Calculated properties

| Crystal | Space group | Case | Theory | Remark | Result | observed |
|---|---|---|---|---|---|---|
| AuNiSb | F-43m | Hg-on-Au substitution, 1/8 substitution | rev-vdW-DF2 | doubtful: it includes the strain energy of another functional's geometry | substitution energy 0.26 eV | - |
| BiPdTi<sub>6</sub> | Pm-3 | - | PBEsol | - | density of states within about 0.4 eV of the Fermi energy 1.113 states/eV per atom | - |
| AuNiSbSn | - | (11-20) slab, ca. 10 Å thick, in the ordered crystal's own setting, outermost Sn sites occupied by Pb | HSE06 | - | calculated band gap E<sub>g</sub> 0.00 eV | - |
| Hf<sub>3</sub>Se<sub>2</sub> | - | neutral Hf-site vacancy (10-fold site) in a sheet, 20 atoms/cell | HSE06 | - | work function 4.31 eV | - |
| RuTa<sub>6</sub>W<sub>5</sub> | Immm | (001) face, 20.3 Å thick | r²SCAN | - | work function 4.83 eV | - |
| CrRu<sub>3</sub> | P-6m2 | Mo-on-Cr substitution, 1/9 substitution | HSE06 | doubtful: the cells may differ in a second way, such as a distortion that only some of them made, so their differences needn't come from the stated change | density of states within about 0.4 eV of the Fermi energy 0.739 states/eV per atom | - |
| KP2BiS6 | P21 | neutral phosphorus-site vacancy (site 2 of 2), calculated in a cell of 40 atoms | mTASK | - | total spin magnetic moment of the cell 1 μ_B; maximum local spin moment 0.405 μ_B | - |
| RuV<sub>4</sub>W | Cmmm | (100) face, 4.2 Å thick | r²SCAN | - | density of states within about 0.2 eV of the Fermi energy 1.342 states/eV per atom | - |
| Ag<sub>3</sub>Au<sub>8</sub>Ga<sub>2</sub> | Cmmm | neutral Au self-interstitial, vs. pure elements, 26 atoms/cell | r²SCAN | - | formation energy -0.33 eV | - |
| IrRhW<sub>2</sub> | I4/mmm | (100) face, 9.7 Å thick | BLYP | - | density of states within about 0.2 eV of the Fermi energy 0.837 states/eV per atom | - |
| Ag<sub>5</sub>In<sub>3</sub> | Cmmm | Al-on-In substitution (next to 8 Ag and 4 In), 1/12 substitution | PBEsol | - | density of states within about 0.4 eV of the Fermi energy 0.303 states/eV per atom | - |
| CePbRh | P-62m | (10-10) face, 6.5 Å thick | PBEsol | - | specific surface energy 1.25 J m⁻² | - |
| F<sub>6</sub>FeLiRa | P312 | neutral F-site vacancy, 27 atoms/cell | HSE06 | - | calculated largest gap near E<sub>F</sub> 1.921 eV; calculated energy of the lowest unoccupied state relative to the highest occupied state 0.430 eV; total spin magnetic moment of the cell 14 μ_B; maximum local spin moment 4.263 μ_B | - |
| GaIr<sub>4</sub>SnU<sub>4</sub> | P4/m | - | r²SCAN | doubtful: it includes the strain energy of another functional's geometry | energy relative to the composition-weighted average of U<sub>2</sub>Ir<sub>2</sub>Sn and U<sub>2</sub>Ir<sub>2</sub>Ga in their P4/mbm forms -3.574 meV atom⁻¹ | - |
| InSSb | C2/m | 2D form, 4-layer | r²SCAN+D4 | - | E<sub>vac</sub> − E<sub>CBM</sub> 3.85 eV | - |
| Al<sub>3</sub>As<sub>3</sub>InP | P3m1 | (11-20) face, 6.1 Å thick | r²SCAN+D3(BJ) | doubtful: it includes the strain energy of another functional's geometry | specific surface energy 0.88 J m⁻² | - |
| FO<sub>3</sub>SeY | P2<sub>1</sub>/m | (010) face, 14.0 Å thick | PBEsol | - | E<sub>vac</sub> − E<sub>CBM</sub> 2.91 eV | - |
| CoHfInRh | I-4m2 | Ni-on-Co substitution, 1/8 substitution | r²SCAN | - | lattice parameter a 4.502 Å; cell length c 6.360 Å; mean dopant-site bond length (CN = 8) 2.762 Å; relative variation of the volume per atom 0.071 % | - |
| CaY2Se4 | Imma | Cl substituting for Se (4-fold site), 1 in 32 | HSE06 | - | calculated energy of the lowest unoccupied state relative to the highest occupied state 0.000 eV | - |
| Ag<sub>9</sub>Cu | P4/mmm | (101) face, 8.5 Å thick | HSE06 | doubtful: it includes the strain energy of another functional's geometry | specific surface energy 0.96 J m⁻² | - |
| chromium pentafluoride (CrF<sub>5</sub>) | Pbcm | Ta-on-Cr substitution, 1/4 substitution | optB88-vdW | doubtful: it includes the strain energy of another functional's geometry | substitution energy -5.94 eV | - |
| FeMn<sub>5</sub>Ni<sub>4</sub> | P4/m | neutral antisite Mn on the Ni sublattice, 30 atoms/cell | N12 | doubtful: the cells may differ in a second way, such as a distortion that only some of them made, so their differences needn't come from the stated change | density of states within about 0.4 eV of the Fermi energy 1.076 states/eV per atom; electron spin polarization in an energy window around E<sub>F</sub> -12.12 % | - |
| CsFH<sub>2</sub>Na<sub>2</sub> | Immm | - | PBEsol | - | bulk modulus 22 GPa | - |
| PdTa<sub>5</sub>W<sub>4</sub> | P4/mmm | (110) face, 9.1 Å thick | PBEsol | - | density of states within about 0.2 eV of the Fermi energy 0.767 states/eV per atom | - |
| manganese aluminum (MnAl) | P4/mmm | - | HISS | - | calculated band gap E<sub>g</sub> 0.00 eV | - |
| Ge<sub>5</sub>Sn<sub>2</sub> | P-1 | P-on-Ge substitution (site 2 of 5), 1/20 substitution | r²SCAN+D3(BJ)+SOC | - | density of states within about 0.4 eV of the Fermi energy 0.141 states/eV per atom | - |
| Ag<sub>2</sub>BaGa<sub>4</sub>Pd | R-3m | Cu-on-Pd substitution, 1/4 substitution | r²SCAN | - | density of states within about 0.4 eV of the Fermi energy 0.378 states/eV per atom | - |
| vanadium (V) | Fd-3m | - | PET-OMat-S (machine-learned potential) | - | mean atomic volume 13.9 Å^3/atom | V (Im-3m): volume 13.73 Å³/atom (diffraction) |
| ordered GeS<sub>1.5</sub>Se<sub>0.5</sub> | - | 2D form | HSE12 | - | ionization potential 6.55 eV | - |
| strontium nitride hydride (Sr<sub>2</sub>NH) | R-3m | neutral Cu interstitial defect, 28 atoms/cell | r²SCAN+rVV10 | - | total spin magnetic moment of the cell 1 μ_B; maximum local spin moment 0.100 μ_B | - |
| SbSeTe | C2/m | - | mTASK | - | calculated smallest direct gap 0.870 eV | - |
| Ga<sub>2</sub>GeIn<sub>2</sub>Te<sub>5</sub> | Cm | - | r²SCAN | - | lattice parameter a 7.433 Å; cell length b 4.277 Å; cell length c 17.75 Å | - |